First-principles data

compound & symmetry & functional & result & experiment \\
\hline
K$_{2}$InHF$_{2}$S$_{2}$ & No. 20 & hybrid DFT (HSE06) & calculated least direct gap 3.20 eV; calculated band gap with spin-orbit coupling 3.08 eV & - \\
BaCuSeF & P4/nmm & hybrid DFT (HSE06) & calculated least direct gap 2.54 eV; calculated band gap with spin-orbit coupling 2.46 eV & optical gap 3.0 eV (at about 300 K), band gap 3.0 eV (optical measurement) \\
Y$_{3}$BaSi$_{8}$CN$_{13}$ & No. 143 & r2SCAN0 & calculated least direct gap 5.32 eV; calculated band gap with spin-orbit coupling 5.30 eV; density 4.50 g/cm³; energy above competing phases 14 meV/atom & - \\
V$_{7}$Ba$_{8}$O$_{22}$ & No. 12 & r2SCAN+U & calculated least direct gap 0.57 eV & - \\
VF$_{2}$ & No. 62 & hybrid DFT (HSE06) & calculated least direct gap 3.61 eV & - \\
Mo$_{2}$CCl$_{2}$ & No. 164 & hybrid DFT (HSE06) & calculated least direct gap 1.49 eV & - \\
Be$_{12}$Zn$_{4}$PoSe$_{15}$ & No. 8 & r2SCANh & calculated least direct gap 2.75 eV; calculated band gap with spin-orbit coupling 2.42 eV & - \\
Ga$_{2}$HgO$_{4}$ & No. 62 & hybrid DFT (HSE06) & calculated least direct gap 3.22 eV; calculated band gap with spin-orbit coupling 2.98 eV & - \\
InTlF$_{4}$ & No. 11 & hybrid DFT (HSE06) & calculated least direct gap 4.47 eV; calculated band gap with spin-orbit coupling 4.39 eV & - \\
Cd$_{3}$Te$_{2}$Se & No. 9 & hybrid DFT (HSE06) & calculated least direct gap 1.46 eV & - \\
Sn$_{4}$In$_{7}$Zn$_{4}$MoSb$_{15}$Br & No. 1 & r2SCANh & calculated least direct gap 0.65 eV; density 5.65 g/cm³; energy above competing phases 95 meV/atom & - \\
Nb$_{4}$KrF$_{22}$ & No. 1 & hybrid DFT (HSE06) & calculated least direct gap 5.55 eV & - \\